compound  symmetry  case  functional  average volume per atom [Å³/atom]  expt.
caesium telluride (Cs2Te)  Pnma  -  DFT (LDA)  45.9  -
SnSi3  P3m1  -  AM05  23.4  -
TiPd3  I4/mmm  -  r2SCAN+SOC  14.8  TiPd3 (Pm-3m): volume 13.94 Å³/atom (diffraction)
LaAgSn  P6_3mc  -  DFT (r2SCAN)  26.8  -
K4ZnBi2  R-3m  -  DFT (r2SCAN)  44.8  K4ZnBi2 (C2221): volume 40.82 Å³/atom (293 K, diffraction)
HfPd2Si  P6_3/mmc  -  PET-MAD-S 1.6 (machine-learned potential)  16.1  -
AuGaS2  R-3m  -  DFT (r2SCAN)  20.1  -
Ca2TeF2  I4/mmm  -  DFT-PBEsol  19.1  -
Ru2CoAl3  P-3m1  -  DFT (r2SCAN)  12.7  -
CdHgSTe  R3m  -2.4% biaxial strain in the (10-10) plane  hybrid DFT (HSE06)  29.6  -
SrCu2Al  C2/m  -  MACE-MPA-0 (machine-learned potential)  21.8  -
cubic perovskite strontium metasilicate  -  -1.6% uniaxial strain along [110]  DFT (r2SCAN)  9.7  unstrained SrSiO3 (C2/c): volume 14.92 Å³/atom (293 K, diffraction)